* wurtzite AlN in P63mc, C on N's site next to Ga on Al's site: DFT-HSE06 complex binding energy (Fermi energy at mid-gap, > 0 is attractive) 0.26 eV, complex binding energy (Fermi energy at the conduction band edge, > 0 is attractive) 0.26 eV, complex binding energy (neutral pair from neutral constituents, > 0 is attractive) 0.23 eV
* SrZn₂As₂ in #164, aluminum on the zinc site, at the chemical potential limit most favorable to the defect: r²SCAN with HSE06 band edges energy of defect formation with the Fermi level at the gap centre 0.23 eV
* BaAgSeF in #129, neutral fluorine-site vacancy, in the fluorine-rich limit: DFT-r2SCAN defect formation energy 6.49 eV
* (1 1 0) La₅Ru₂Sn surface in #140, top layer La₄Ru₂, then Ru: DFT-r2SCAN vacuum work function 2.84 eV
* monoclinic arsenic(III) selenide, fluorine on the selenium site, 4e (0.13, 0.62, 0.6): r²SCAN+rVV10 with HSE06 band edges trap level Et − Ev (+/0) 0.96 eV, trap depth Ec − Et (+/0) 1.04 eV, trap level Et − Ev (0/−) 1.22 eV, trap depth Ec − Et (0/−) 0.78 eV
* Ba₆AuP₂ in #12: r²SCAN+rVV10 layer height h from lowest to highest nucleus 3.46 Å, bulk interlayer spacing 7.61 Å, shortest interlayer contact 4.67 Å
* (112̄0) Ni₂InSbO₆ surface in #146, top layer O, then O, O and Ni₂InSb, from the bulk band edges: r²SCAN+U ionization energy 7.43 eV
* alpha-quartz SiO2 in P3221, B on Si's site: PBE0 trap level Et − Ev (+/0) 0.63 eV, trap level Et − Ev (0/−) 2.29 eV
* zinc-blende SiGe in #216, oxygen interstitial paired with boron on the silicon site, ordered arrangement of the alloy atoms: DFT-HSE06 total magnetization for charge state q = -1 0 μ_B
* alpha-manganese monoselenide in #225: DFT-r2SCAN mean atomic volume 19.9 Å³ per atom; vs expt.: volume = 20.66 Å³/atom (diffraction)
* (1 1 0) Sr₃CaFe₄O₁₂ surface in #38, top layer 4 O, then Sr₃CaFe₄O₄: DFT-r2SCAN direction-averaged surface stress (tensile positive) 0.6 N/m
* (101̄0) wurtzite cadmium(II) telluride surface in #186, top layer CdTe, then CdTe: r²SCAN+rVV10 specific surface energy 0.33 J/m2
* Li4Ca(BO3)2 in Pnnm, N on O's site, site 4g at 0.25 0.86 0: r²SCAN with HSE06 band edges number of unpaired spins in charge state +1 0.00, number of unpaired spins in charge state 0 1, number of unpaired spins in charge state -1 0.00
* diarsenic trioxide in #86: DFT-HSE06 calculated energy band gap of an isolated layer 5.21 eV
* dirubidium tungstate in #12, hydrogen interstitial: DD-RSH-CAM (remark: further charges may be stable) trap level Et − Ev (+/−) 6.19 eV, trap depth Ec − Et (+/−) 2.55 eV
* Mg₃ZnO₄ in #215, oxygen self-interstitial: r²SCAN with HSE06 band edges (remark: further charges may be stable) trap level Et − Ev (+/0) 0.81 eV, trap depth Ec − Et (+/0) 3.65 eV, trap level Et − Ev (0/2−) 3.78 eV, trap depth Ec − Et (0/2−) 0.67 eV
* (1 1 0) Y₃WO₇ surface in #20, top layer half a layer of O, then 2 O and Y, from the bulk band edges: DFT-HSE06 ionization energy 4.58 eV
* 3C-SiC in F-43m, P on Si's site next to P on Si's site: DFT-HSE06 complex binding energy ((P_Si–P_Si)²⁺ from P_Si⁺ + P_Si⁺, > 0 is attractive) -0.48 eV
* (0 1 0) SnS₂O₆F₂ surface in #14, top layer 2 O, then S, OF and OF, from the bulk band edges: r²SCAN+rVV10 E_vac − E_CBM 3.65 eV
* Ca4GeP4 in P42/nmc: r²SCAN with HSE06 band edges p-type limit of EF − EV -0.04 eV, EC − EF at the n-type dopability limit -0.53 eV
* cuprite dicopper oxide in #224, arsenic diffusing interstitially, 1+ charge state: DFT-r2SCAN (remark: The lowest form's or the saddle's largest moves, in the smaller cell and then in HSE06, add up to over 0.8 Å, so HSE06's value is less sure) ΔEm for 3D migration 0.55 eV
* monoclinic hafnium dioxide in #14, indium on the hafnium site paired with calcium on the hafnium site: PBE0 (remark: the host may rearrange around Ca_Hf–In_Hf(0); the host may rearrange around Ca_Hf(0)) complex binding energy ((Ca_Hf–In_Hf)⁰ from Ca_Hf⁰ + In_Hf⁰, > 0 is attractive) 0.91 eV
* FeSi₄As₄ in #1, oxygen on the arsenic site, on the 1a site, fractional coordinates 0.76, 0.66, 0.57: r²SCAN with HSE06 band edges ZPL for capture of a valence-band hole (initial charge state 0) 1.30 eV, Franck–Condon relaxation energy on hole trapping by the 0 charge state 0.16 eV, average phonon energy for hole capture in charge state 0 37 meV, lower bound to the Huang-Rhys S factor for hole capture at a centre in charge state 0 4.3, classical energy barrier for hole capture by multiphonon emission at charge 0 2.03 eV, emission peak energy for radiative hole capture in charge state 0 1.14 eV
* (112̄0) CuPt-ordered In₂AsP surface, top layer In₂AsP, then In₂AsP, from the bulk band edges: r²SCAN+rVV10 ionization energy 5.15 eV
* HgCdTe₂ in #115, lithium on the mercury site, at the chemical potential limit most favorable to the defect: r²SCAN+rVV10 with HSE06 band edges energy of defect formation with the Fermi level at the gap centre 0.30 eV
* chalcopyrite beryllium silicon nitride, carbon on the nitrogen site, at the chemical potential limit most favorable to the defect: r²SCAN with HSE06 band edges energy of defect formation with the Fermi level at the gap centre 2.42 eV
* tin monotelluride in #62: DFT-HSE06 calculated energy band gap of an isolated layer 1.11 eV
* (0 0 1) CaYAuTe₃ surface in #11, top layer 2 Te, then Y: r²SCAN+rVV10 outward shift δz of outer Te atoms with respect to mid-slab 0.09 Å
* rock-salt scandium monosulphide in #225: DFT-r2SCAN E_f -2.11 eV atom⁻¹; vs expt.: formation enthalpy = -413 kJ/mol, or -2.14 eV/atom (NaCl type, 298 K)
* Y2CoF8 in C2/m, (11-1) surface, ending in F over YF, F and F: r²SCAN+U specific surface energy 0.62 J/m2
* Sr5Ga6O14 in P21/c, (101) surface, ending in half a plane of O over half a plane of O and O: DFT-r2SCAN offset of occupied surface levels above the VB edge 0.33 eV, depth of empty surface states below the conduction band minimum 0.15 eV, direction-averaged surface stress (tensile positive) 0.1 N/m
* RuIrO4 in Cmmm, (010) surface, ending in O over RuIrO2: DFT-r2SCAN direction-averaged surface stress (tensile positive) 1.4 N/m